Simulation summary

Within WC, alpha-Ti [P6₃/mmc] ((0001) in-plane biaxial strain of +1.6%) is found to have a mean atomic volume of 17.1 Å3/atom. Experiment gives unstrained Ti (P63/mmc) a volume of 17.66 Å³/atom (diffraction).
ilmenite NaSbO3 [R-3] was studied in GGA-PBEsol, where its bulk modulus equals 78 GPa.
SrCd [Pm-3m] (+1.12% shear strain between [001] and [110]) was studied in GGA-PBEsol, where its ρ(300 K) equals 20.3 μΩ·cm.
Within DFT-LDA, monteponite (CdO) (remark: doubtful) is found to have a mean density of states in a window of roughly ±0.4 eV centred on EF of 0.049 states/eV per atom.